First-principles data

[WC] Sr2NiCu (space group P63/mmc, No. 194): mean atomic volume = 28 A^3/atom
[PBEsol] lead hafnate (PbHfO3) (space group I4/mcm, No. 140): mean atomic volume = 14 A^3/atom; vs lab value: PbHfO3 (Pbam): volume = 14.10 Å³/atom (100 K, diffraction)
[r²SCAN] CuNb (space group Pm-3m, No. 221): bulk elastic modulus = 179 GPa
[SCAN] barium metasilicate (BaSiO3) (space group R-3m, No. 166), under biaxial strain of +1.5% in the (0001) plane: orientationally averaged effective hole mass (harmonic average) = 1.851 mₑ
[PET-OMat-S (machine-learned potential)] HfPt2Ni (space group I4/mmm, No. 139): shear modulus (VRH average) = 86.38 GPa, Hill-averaged Young's modulus = 227.9 GPa, elastic modulus C11 = 274.6 GPa, elastic modulus C12 = 170.2 GPa, elastic modulus C13 = 173.6 GPa, elastic modulus C33 = 310.4 GPa
[PET-OMat-S+D3(BJ) (machine-learned potential)] Cs2TlAlCl6 (space group Fm-3m, No. 225), biaxially strained by +1.5% in the (111) plane, cell otherwise fixed: energy relative to the unstrained structure = 2.012 meV per atom, mean in-plane stress (negative in compression) = 0.669 GPa
[PET-OMat-S (machine-learned potential)] WTaSiGe3 (space group C2, No. 5): bulk elastic modulus = 166 GPa
[ωB97X] RbPbCl3 (space group R-3): computed bandgap energy = 9.0 eV
[WC] Cs2MgSnTe4 (space group I-42m, No. 121): CBM effective mass = 0.41 mₑ
[r²SCAN] ordered Hf0.75Ti0.25P (space group P3m1, No. 156): mean atomic volume = 17 A^3/atom
[rev-vdW-DF2] WReSeTe3 (space group P3m1, No. 156): mean atomic volume = 24 A^3/atom
[HSE06+D3(BJ)] Ti4Ta4TeSe3 (space group I4mm): mean atomic volume = 18 A^3/atom
[PBEsol] Sr2IrGe (space group R3m, No. 160): bulk elastic modulus = 29 GPa
[r²SCAN] Sc7Ge2Te2 (space group Imm2, No. 44), uniaxially strained by +1.5% along [001]: d_max from Te to its first coordination shell = 3.081 angstrom, average lateral strain = -0.422 %
[PBEsol] nickel carbide (Ni3C) (space group P6322, No. 182): enthalpy of formation = 0.0 eV atom⁻¹; vs lab value: Ni3C (R-3c): formation enthalpy = 9.2 kcal/mol (298 K)
[r²SCAN+rVV10] FePdSe4 (space group C2/m, No. 12), moments aligned in the same direction: magnetic moment per atom = 0.4 Bohr magnetons per atom